Computed values

r²SCAN run on tetragonal Ta2W3 (space group P4/mmm) finished: volume = 16.6 Å³ per atom
r2SCAN+U run on tetragonal In2NpCl6 (space group P42/mnm) finished: volume = 36.2 Å³ per atom
r²SCAN run on tetragonal La2Rh4ZnSi3 (space group P-4m2) finished: volume = 17.7 Å³ per atom
r²SCAN run on monoclinic NbMoAs4 (space group Cm) finished: volume = 17.6 Å³ per atom
r2SCAN+rVV10 run on RbPbNbSe4 (space group P21/m) finished: volume = 32.1 Å³ per atom
r²SCAN run on orthorhombic Sc2CoPtGa4 (space group Amm2) finished: volume = 16.2 Å³ per atom
r2SCAN+rVV10 run on triclinic PdTeSe3 (space group P-1) finished: volume = 26.8 Å³ per atom
r²SCAN run on orthorhombic Sc2PdCuIn4 (space group Amm2) finished: volume = 20.1 Å³ per atom
r²SCAN run on monoclinic K3TmSc2O6 (space group C2/m) finished: volume = 14.2 Å³ per atom
r²SCAN run on KCaAl2F9 (space group C2221) finished: volume = 12.7 Å³ per atom [observed: volume = 12.83 Å³/atom (diffraction)]
r²SCAN run on monoclinic Ti45Se16 (space group C2/m) finished: volume = 16.5 Å³ per atom
r²SCAN run on triclinic Na2NbS3 (space group P-1) finished: volume = 19.8 Å³ per atom
r²SCAN run on triclinic NdMoO4Br (space group P-1) finished: volume = 19.0 Å³ per atom
r²SCAN run on BaCu2Sb2 (space group I4/mmm) finished: volume = 24.2 Å³ per atom
r²SCAN run on monoclinic Cu2CoTe3 (space group C2/m) finished: volume = 22.0 Å³ per atom
r²SCAN run on orthorhombic Y3CrS6 (space group Pnnm) finished: volume = 20.1 Å³ per atom
r2SCAN+rVV10 run on C4H8N4 (space group P21/c) finished: volume = 8.3 Å³ per atom [observed: volume = 9.03 Å³/atom (293 K, diffraction)]
r2SCAN+U+rVV10 run on triclinic NbMoBr6Cl4 (space group P1) finished: volume = 28.5 Å³ per atom
r²SCAN run on hexagonal ScHfSnC (space group P63mc) finished: volume = 17.7 Å³ per atom
r²SCAN run on hexagonal PrCo(CN)6 (space group P63/mmc) finished: volume = 23.9 Å³ per atom
r²SCAN run on tetragonal MgRu2Si2 (space group I4/mmm) finished: volume = 15.7 Å³ per atom
r2SCAN+rVV10 run on monoclinic Rb6Au3BrCl2 (space group C2/m) finished: volume = 38.4 Å³ per atom
r²SCAN run on WNi4Pt3 (space group C2/m) finished: volume = 12.9 Å³ per atom
r²SCAN run on orthorhombic Nb12PtAl3 (space group Pmmm) finished: volume = 17.4 Å³ per atom